First-principles data

[DFT-PBEsol] tetragonal La2MnAlO6 (space group P4/mmm), at 8 GPa: atomic volume = 10.6 Å³/atom
[DFT (LDA)] trigonal ordered Sn0.25Si0.75 (space group P3m1): atomic volume = 22.6 Å³/atom
[DFT-PBE] rhombohedral CdZn4S4Te (space group R3m), +1% isotropic strain within the (0001) plane: atomic volume = 23.4 Å³/atom
[PET-OMat-S (machine-learned potential)] rhombohedral PtNi3Al4 (space group R3): atomic volume = 13.0 Å³/atom
[DFT-PBE] cubic Mn3AlC (space group Pm-3m), [110] axis strained uniaxially by -1.6%: atomic volume = 10.9 Å³/atom
[DFT-PBEsol] rhombohedral Ag5F3Cl2 (space group R-3m), at 3 GPa: atomic volume = 15.0 Å³/atom
[DFT (LDA)] GaP (space group P63/mmc), at 3 GPa: atomic volume = 20.1 Å³/atom; vs lab value: GaP (F-43m) at ambient pressure: volume 20.24 Å³/atom (diffraction)
[SevenNet-l3i5 (machine-learned potential)] orthorhombic Li2Cu2NCl (space group Immm), +0.5% isotropic strain within the (010) plane: atomic volume = 16.1 Å³/atom
[DFT-PBE] monoclinic B4N3P (space group Cm): atomic volume = 7.3 Å³/atom
[DFT-PBEsol] Heusler Rh2CuSn (space group Fm-3m), +1.2% biaxial strain in the (001) plane: atomic volume = 14.7 Å³/atom; vs lab value: unstrained Rh2CuSn (Fm-3m): volume 14.51 Å³/atom (diffraction)
[DFT-PBE] tetragonal Ba3SnTi2O9 (space group P4/mmm), [001] axis strained uniaxially by +0.8%: atomic volume = 13.7 Å³/atom
[DFT-r2SCAN] hexagonal Cu3Al (space group P63/mmc): atomic volume = 12.1 Å³/atom